Computed values

Crystal, Symmetry, System, Functional, Theoretical energy band gap [eV], lab value
ordered PtSe1.2Te0.8, P3m1, "+2.25% [11-20] uniaxial strain, lateral dimensions fixed", r2SCAN+SOC, 0.00, -
CsRbThPbS4, P2/m, -, DD-r2SCANH, 3.24, -
HfCu2Al, P63/mmc, lattice fixed to that of TiCu2Al, HSE, 0.00, -
TlGa2Al3As6, P3m1, -, HISS, 1.17, -
RePt2, Cmcm, -, r²SCAN, 0.00, -
ZrTi2GeO8, I-4, -, GGA-PBEsol, 2.47, -
Li2CdSiSe2Te2, Fmm2, -, HISS, 2.11, -
Sr2AlO3H, I4mm, -1.5% biaxial strain in the (110) plane, HISS+SOC, 6.05, -
Lu3Si2N3O4, I-4m2, -, HSE, 3.10, -
La3Y3Bi3TeSe2, Cm, -, r2SCAN+D3(BJ)-ATM, 0.00, -
CaLi2Zn2, I4/mmm, -, HSE, 0.00, -
InGaAsSb, Pmm2, "-4.5% uniaxial strain along [100], other dimensions held", LDA, 0.00, -
Zn5SSe4, R3m, -, HSE, 2.39, "ZnS0.2Se0.8 (P63mc): band gap = 2.84 eV (nanostructure, UV-vis absorption edge)"
Ga4Al3P3Sb4, R3m, -, HISS, 0.50, -
trititanium tetranitride, R-3m, lattice fixed to that of Zr3N4, LDA, 0.00, unstrained Ti3N4 (phase not stated): optical gap = 0.93 eV
MoRu2Ni, P4/mmm, -, HSE03, 0.00, -